Computed values

rSCAN run on S₄SnW, two-dimensional crystal finished: work function = 6.13 eV
GGA-PBE run on orthorhombic O₆PbSrTi₂ [Pmm2], at 8 GPa (remark: doubtful) finished: orientationally averaged effective hole mass (harmonic average) = 0.918 m_e
GGA-PBEsol run on Hg2TeS [Fmmm], at 4 GPa finished: mean density of states in a window of roughly ±0.2 eV centred on E_F = 0.450 states/eV per atom
GGA-PBE run on trigonal LuO₃Y [P3m1] finished: V/N = 13.4 Å³ per atom
r²SCAN run on tetragonal FeLaO₆Ti₂ [I4̄2m], on the lattice of LaFeSc2O6 finished: mean density of states in a window of roughly ±0.2 eV centred on E_F = 0.440 states/eV per atom, spin polarization P close to the Fermi level = -5.92 %, largest local magnetic moment (spin contribution) = 3.496 μB
rVV10 run on AuCd [Pm-3m], on the lattice of AuZn finished: K_0 = 227 GPa
GGA-PBE run on SnO2 [R32] finished: V/N = 26.9 Å³ per atom [measured: SnO2 (P42/mnm): volume 11.92 Å³/atom (diffraction)]
HSE06@PBE run on Hf3Si3N8 [Pm] finished: computed bandgap = 3.55 eV